Calculations on NbP (niobium phosphide) (#194) with PET-MAD-S 1.6 (machine-learned potential) yield a bulk modulus of 171 GPa. When NbP (I41md) is measured, the bulk modulus is 207 GPa (synchrotron XRD in a diamond anvil cell).